CuY₂O₄ (space group Cmce, orthorhombic), (110) face, 9.8 Å thick | HISS | CBM depth below vacuum: 4.57 eV
Ruddlesden-Popper SnBa₂O₄, Au-for-Sn substitution (Au_Sn), site fraction 1/5 | GGA-PBEsol | total spin moment per cell: 1 Bohr magnetons | maximum local spin moment: 0.367 Bohr magnetons
Zn₂HgS₃ (space group Pmm2, orthorhombic), Cd-for-Hg substitution (Cd_Hg), 25% Cd-doped | HSE | unit-cell edge length a: 3.931 Å | b lattice parameter: 11.85 Å | lattice parameter c: 5.605 Å | ⟨dNN⟩ (dopant site, 4-fold coordination): 2.523 Å | relative change in mean atomic volume: -0.127 %
Sc₅YS₆ (space group C2/m, monoclinic), neutral Y-on-Sc antisite (Y_Sc) (site 2 of 3), supercell size: 36 atoms, reference: pure elements | HSE (remark: doubtful: it includes the strain energy of another functional's geometry) | formation energy E_f: -0.31 eV
Pb₈S₅Se₃ (space group P1̄, triclinic), neutral Se self-interstitial (Seᵢ), supercell size: 32 atoms, reference: pure elements | SOGGA11 (remark: doubtful: it includes the strain energy of another functional's geometry) | formation energy E_f: 2.02 eV
Y5Co2Si (space group Fmmm), La substituting for Y (5-fold site), 1 in 20 | GGA-PBEsol | unit-cell edge length a: 10.47 Å | b lattice parameter: 10.34 Å | lattice parameter c: 13.09 Å | ⟨dNN⟩ (dopant site, 5-fold coordination): 2.972 Å | relative change in mean atomic volume: 0.531 %
Zr₅ScN₆ (space group C2/m, monoclinic), O-for-N substitution (O_N) (site 1 of 2), site fraction 1/18 | SevenNet-l3i5 (machine-learned potential) | energy of substitution: -1.56 eV
La₂MgSiO₆ (space group R3̄, rhombohedral), Cu-for-Mg substitution (Cu_Mg), site fraction 1/7 | GGA-PBEsol | energy of substitution: 5.44 eV
Mn₂YGe₂ (space group I4/mmm, tetragonal) | r²SCAN | density of electronic states g(E) within roughly 0.2 eV on either side of the Fermi level: 0.519 states/eV per atom | spin polarization near EF: -43.21 % | maximum local spin moment: 3.774 Bohr magnetons; vs experiment: ordered moment 2.95 μB (for Mn)
AlIn2Si3C3N3 (space group P31m) | r²SCAN | V/N: 11.8 A^3/atom
Ga₂Na₂GeSe₆ (space group Fdd2, orthorhombic), In-for-Ge substitution (In_Ge), site fraction 1/4 | r2SCAN+rVV10 (remark: doubtful: the moment doesn't fit the electron count, so bands are partly filled on this k-mesh) | total spin moment per cell: 0.595 Bohr magnetons | maximum local spin moment: 0.081 Bohr magnetons
Al₅PAs₂Sb₂ (space group R3m, rhombohedral), neutral Sb-on-P antisite (Sb_P), supercell size: 70 atoms, reference: pure elements | LDA (remark: doubtful: it includes the strain energy of another functional's geometry) | formation energy E_f: 0.41 eV
Ga₄Au₃PdBa₂ (space group P4̄m2, tetragonal), neutral Ga monovacancy (V_Ga) (site 2 of 3), supercell size: 30 atoms, reference: pure elements | PET-OMat-S (machine-learned potential) | formation energy E_f: 0.74 eV
Zn₂Hg₂CdSe₅ (space group I4̄m2, tetragonal) | GGA-PBEsol | V/N: 26.0 A^3/atom
trirutile-type MgBi2O6, Ir substituting for Bi, 1 in 8 | r²SCAN | total spin moment per cell: 1.926 Bohr magnetons | maximum local spin moment: 0.876 Bohr magnetons
SnGe₃PbC₅ (space group R3m, rhombohedral) | HSE | density of electronic states g(E) within roughly 0.4 eV on either side of the Fermi level: 0.187 states/eV per atom
NiYMg₂ (space group Cmcm, orthorhombic), (110) face, 11.1 Å thick | GGA-PBEsol | work function φ: 3.56 eV
Pd₃Ti₂ (space group C2/m, monoclinic) | HSE | density of electronic states g(E) within roughly 0.4 eV on either side of the Fermi level: 0.492 states/eV per atom
HfBa₂Te₄ (space group P2₁/m, monoclinic), vanadium-for-Hf substitution, site fraction 1/4 | vdW-DF-cx | total spin moment per cell: 1 Bohr magnetons | maximum local spin moment: 1.164 Bohr magnetons
Cu₃Ni₃Co₄ (space group P3m1, trigonal) | EAM (force field) | c44: 52.94 GPa | isotropic Poisson ratio (VRH): 0.308
Ni2GaSi (space group P4/mmm) | HSE | calculated electronic band gap: 0.00 eV
NiPd₂ (space group I4/mmm, tetragonal) | HSEsol | magnetic moment per atom: 0.59 μB/atom
HgCd₂MgTe₄ (space group P3m1, trigonal), (112̄0) face, 6.9 Å thick | MACE-MPA-0+D3(BJ) (machine-learned potential) | surface energy: 0.33 J m⁻²
La₄CaSe₅ (space group I4/m, tetragonal), Cl-for-Se substitution (Cl_Se) (next to 1 Ca and 5 La), site fraction 1/15 | r2SCAN+D3(BJ) | energy of substitution: 0.82 eV
wolframite-type MoMgO₄ (space group P2/c, monoclinic), Pd-for-Mg substitution (Pd_Mg), site fraction 1/4 | PBEsol+SOC | total spin moment per cell: 1.987 Bohr magnetons | maximum local spin moment: 1.129 Bohr magnetons | maximum absolute site-resolved orbital moment m_orb: 0.199 Bohr magnetons
CoAgF₄ (space group Cmmm, orthorhombic), (010) face, 10.9 Å thick | HSE (remark: not the ground state) | CBM depth below vacuum: 5.92 eV
Al₂GeO₅ (space group Cmcm, orthorhombic) | GGA-PBEsol | V/N: 10.0 A^3/atom
NiY₂BaO₅ (space group Immm, orthorhombic), (100) face, 7.5 Å thick | r²SCAN (remark: not the ground state) | maximum local spin moment: 1.626 Bohr magnetons
Ti₃Nb₂C₅ (space group C2/m, monoclinic), (100) face, 4.4 Å thick | HSE | density of electronic states g(E) within roughly 0.2 eV on either side of the Fermi level: 0.315 states/eV per atom
YBr₃ (space group R3̄, rhombohedral), nanosheet, number of layers: 2 | HSE06+D3(BJ) | calculated electronic band gap: 5.25 eV
MgLiN (space group F4̄3m, cubic), (110) face, 7.0 Å thick | WC | calculated smallest valence-to-conduction band gap at the same k-point: 1.368 eV; vs experiment: bulk MgLiN (alloy, Fm-3m): band gap 3.2 eV (photoacoustic spectroscopy)
BiZr₂O₂ (space group I4/mmm, tetragonal), (101) face, 10.6 Å thick | LDA | work function φ: 2.92 eV